| formula | space group | system | functional | cell volume per atom [Å³ per atom] | measured |
|---|---|---|---|---|---|
| HfZrSO | P-6m2 | (2,2) superlattice | DFT-r2SCAN | 14.7 | - |
| Hf2SnSiO8 | P-1 | 1 + 1 superlattice | SevenNet-l3i5+D3(BJ) (machine-learned potential) | 11.2 | - |
| TiSnSi2Ge4 | P-42m | (1,1) superlattice | DFT-PBE | 24.5 | - |
| AlCdC2Ni6 | P4/mmm | (1,1) superlattice | MACE-MPA-0 (machine-learned potential) | 11.1 | - |
| ZrSnSe2S2 | P2/m | 2 + 2 superlattice | r2SCAN+D3(BJ) | 24.6 | - |
| HfTiSi2 | Cmmm | - | optB86b-vdW | 16.0 | - |
| BST 50/50 | P4/mmm | (1,1) superlattice | PET-OMat-S (machine-learned potential) | 12.7 | - |
| TiTaWVC2 | Pm | 1 + 1 superlattice | DFT-r2SCAN | 12.5 | - |
| Li4Cu2GeSb | P-4m2 | (1,1) superlattice | DFT-PBE | 14.6 | - |
| MnCrN2F2 | Cmmm | 1 + 1 superlattice | DFT-PBEsol | 11.1 | - |
| TaTiCo4Al2 | P4/mmm | 1 + 1 superlattice | DFT-PBE | 12.6 | - |
| K4Cl2IBr | P2/m | 3 + 3 superlattice | MACE-MPA-0 (machine-learned potential) | 37.0 | - |
| Li2BrCl | P-3m1 | (3,3) superlattice | revPBE+D3(BJ) | 17.5 | - |
| InGaAl2P4 | Pm | (3,3) superlattice | DFT-PBEsol | 21.5 | - |
| AlGaP2 | P-4m2 | (3,3) superlattice | PBE+D3 | 20.8 | - |
| Ga2AsP | P21/m | (2,2) superlattice | PBE+D3 | 22.4 | - |
| SiGe | Pmma | 4 + 4 superlattice | GFN1-xTB (tight binding) | 23.0 | - |
| Ga2NAs | P3m1 | - | MACE-MPA-0 (machine-learned potential) | 17.3 | - |
| GaAs | R-3m | - | GFN1-xTB (tight binding) | 25.4 | GaAs (F-43m): volume 22.59 Å³/atom (diffraction) |
| Mn2AsP | Pmc21 | (3,3) superlattice | DFT-PBEsol | 12.4 | - |
| Ti2Ni2SiGe | R3m | (2,2) superlattice | DFT-PBE | 14.8 | - |
| Ga4AsPSb2 | P-4m2 | (1,1) superlattice | PBE+D3(BJ) | 25.4 | - |
| CoNi3Al4Si4 | Cm | (2,2) superlattice | DFT (LDA) | 13.4 | - |
| MoWRe6 | P-6m2 | (1,1) superlattice | PET-OMAD-S (machine-learned potential) | 14.9 | - |
| Li2TaNbO6 | R3 | 1 + 1 superlattice | vdW-DF-C09 | 10.6 | - |
| antiperovskite Y3AlC | - | - | DFT-r2SCAN | 23.4 | - |
| fcc iridium | Fm-3m | - | DFT-r2SCAN | 14.3 | volume 14.15 Å³/atom (diffraction) |
| alpha-MoSi2 | I4/mmm | - | DFT-PBE | 13.6 | volume 13.42 Å³/atom (diffraction) |
| Ti2Zr2SiGe | C2/m | (2,2) superlattice | DFT-r2SCAN | 18.1 | - |
| InAl3As2P2 | Amm2 | (3,3) superlattice | CHGNet 0.3.0 (machine-learned potential) | 23.3 | - |
| ScAlN2 | P4/mmm | - | SevenNet-0 (machine-learned potential) | 10.1 | - |
| Ge2STe | Cm | - | DFT-PBEsol | 22.6 | - |